{"compound": "InGa4AlP6", "space_group": "No. 146", "system": "(0001) plane strained biaxially by -2%", "method": "LDA", "computed minimum direct band gap [eV]": 1.405}
{"compound": "HfTa3C4", "space_group": "C2/m", "system": "+2% biaxial strain in the (100) plane", "method": "PBEsol", "average volume per atom [A^3/atom]": 11.5}
{"compound": "TaCoCr", "space_group": "No. 156", "method": "SCAN", "computed electronic band gap [eV]": 0.00}
{"compound": "Sr7CaSn8O24", "space_group": "No. 221", "method": "MACE-MPA-0 (machine-learned potential)", "formation energy per atom [eV atom⁻¹]": -2.33}
{"compound": "YAgTe2", "space_group": "P-421m", "system": "+1% uniaxial strain along [110]", "method": "MACE-MPA-0 (machine-learned potential)", "average volume per atom [A^3/atom]": 30.1}
{"compound": "Fe2CoNi", "space_group": "No. 123", "system": "(001) plane strained biaxially by -1%", "method": "LDA", "DOS near EF (about ±0.2 eV) [states/eV per atom]": 1.379, "spin polarisation in the vicinity of the Fermi level [%]": -76.73, "highest spin moment of any atom [μB]": 2.650}
{"compound": "Hf3Ti2N5", "space_group": "R-3m", "system": "-0.75% biaxial strain in the (0001) plane", "method": "PBEsol", "unit-cell edge length a [Å]": 3.084, "cell parameter along the c axis [Å]": 38.09, "crystal density [g/cm^3]": 11.13, "mean nearest-neighbor separation [Å]": 2.177, "shortest N–X distance (X in the first shell) [Å]": 2.126, "longest N–X distance (X = first-shell neighbor) [Å]": 2.228}
{"compound": "ScAl2BSb4", "space_group": "No. 156", "method": "PBE", "average volume per atom [A^3/atom]": 28.5}
{"compound": "SnGeSi2O8", "space_group": "No. 5", "method": "PBE", "unit-cell edge length a [Å]": 7.273, "b-axis length [Å]": 7.255, "cell parameter along the c axis [Å]": 7.353, "crystal density [g/cm^3]": 3.214, "mean nearest-neighbor separation [Å]": 1.683, "lattice angle β of the conventional cell [deg]": 90.04}
{"compound": "MoSeTe", "space_group": "No. 6", "method": "rev-vdW-DF2", "hole effective mass (harmonic mean over directions) [m_0]": 1.318}
{"compound": "Ta3CN2", "space_group": "No. 38", "method": "r2SCAN", "DOS near EF (about ±0.2 eV) [states/eV per atom]": 0.209}
{"compound": "copper gallium selenide", "space_group": "No. 156", "method": "WC", "remark": "doubtful: it includes the strain energy of another functional's geometry", "formation energy per atom [eV atom⁻¹]": -0.32, "experiment": "CuGaSe2 (I-42d): formation enthalpy -316.6 kJ/mol"}
{"compound": "zinc-blende silicon carbide", "system": "(110) plane strained biaxially by +2.25%", "method": "PBE", "strain-induced change in total energy [meV atom⁻¹]": 17.11, "mean in-plane stress σ∥ (positive = tensile) [GPa]": 11.37}
{"compound": "In2B2SbP3", "space_group": "No. 42", "method": "PET-OMat-S (machine-learned potential)", "average volume per atom [A^3/atom]": 19.9}
{"compound": "K3MnSn2O7", "space_group": "No. 15", "method": "r2SCAN", "highest spin moment of any atom [μB]": 3.630}
{"compound": "rock-salt cadmium telluride", "space_group": "No. 225", "method": "r2SCAN", "DOS near EF (about ±0.2 eV) [states/eV per atom]": 0.339, "mean Fermi velocity ⟨vF⟩ [10⁵ m/s]": 5.116, "GH [GPa]": 22.44, "Hill-averaged Young's modulus [GPa]": 59.14, "elastic modulus C11 [GPa]": 91.96, "elastic modulus C12 [GPa]": 35.19, "experiment": "CdTe (F-43m): shear modulus 14.2 GPa, Young's modulus 36.5 GPa"}
{"compound": "SnSiGe2", "space_group": "No. 160", "method": "PBE", "remark": "doubtful", "DOS near EF (about ±0.2 eV) [states/eV per atom]": 0.053}
{"compound": "InCrF4", "space_group": "P-43m", "method": "LDA", "magnetic moment [μ_B/atom]": 0.50}
{"compound": "Zr6AgGa2", "space_group": "No. 189", "method": "PBE", "formation energy per atom [eV atom⁻¹]": -0.26}
{"compound": "BiSb5Se3Te6", "system": "2D sheet, uniaxial strain of -0.75% parallel to the shortest primitive vector", "method": "PBEsol", "unit-cell edge length a [Å]": 4.143, "b-axis length [Å]": 21.77, "mean nearest-neighbor separation [Å]": 2.968, "distance between the outermost atomic planes [Å]": 7.129, "shortest Se–X distance (X in the first shell) [Å]": 2.982, "longest Se–X distance (X = first-shell neighbor) [Å]": 3.039}
{"compound": "SnSSe", "space_group": "Cm", "system": "+1% uniaxial strain along [010]", "method": "PBE+D3(BJ)", "average volume per atom [A^3/atom]": 24.2}
{"compound": "AlBN2", "space_group": "No. 187", "method": "r2SCAN+rVV10", "average volume per atom [A^3/atom]": 11.1}
{"compound": "Li2ScMnF7", "space_group": "No. 74", "method": "PBE+U", "highest spin moment of any atom [μB]": 4.670}
{"compound": "bulk Janus 3R-MoSSe", "system": "+1% axial strain in the [11-20] direction", "method": "SevenNet-l3i5+D3(BJ) (machine-learned potential)", "strain-induced change in total energy [meV atom⁻¹]": 0.727, "tension-positive uniaxial stress [GPa]": 1.271}
{"compound": "SnTeO5", "space_group": "No. 62", "method": "MACE-MPA-0 (machine-learned potential)", "lowest Γ-point phonon frequency excluding acoustic modes (imaginary reported as negative) [cm^-1]": -117.2}
{"compound": "zinc-blende cuprous chloride", "space_group": "No. 216", "system": "(110) plane strained biaxially by +1.5%", "method": "MS2", "lowest Γ-point phonon frequency excluding acoustic modes (imaginary reported as negative) [cm^-1]": 134.9}
{"compound": "In2AlP2Sb", "space_group": "No. 44", "system": "(100) plane strained biaxially by +1.5%", "method": "PBEsol", "remark": "without LO-TO splitting", "highest optical phonon frequency at Γ [cm^-1]": 362}
{"compound": "TaOS", "space_group": "No. 31", "method": "PBE", "DOS near EF (about ±0.2 eV) [states/eV per atom]": 0.450}
{"compound": "WMoSe2Te2", "system": "2D sheet", "method": "PBEsol", "CBM depth below vacuum [eV]": 3.75}
{"compound": "Ge2SiC", "space_group": "No. 115", "system": "(001) plane strained biaxially by -1%", "method": "PBE", "average volume per atom [A^3/atom]": 16.8}
{"compound": "Mg2ZnO3", "space_group": "P-3m1", "system": "+2% biaxial strain in the (0001) plane", "method": "HSE03", "computed electronic band gap [eV]": 4.46}
{"compound": "CsCl-type LuHg", "space_group": "No. 221", "method": "PBE", "average volume per atom [A^3/atom]": 24.5, "experiment": "volume 23.46 Å³/atom (diffraction)"}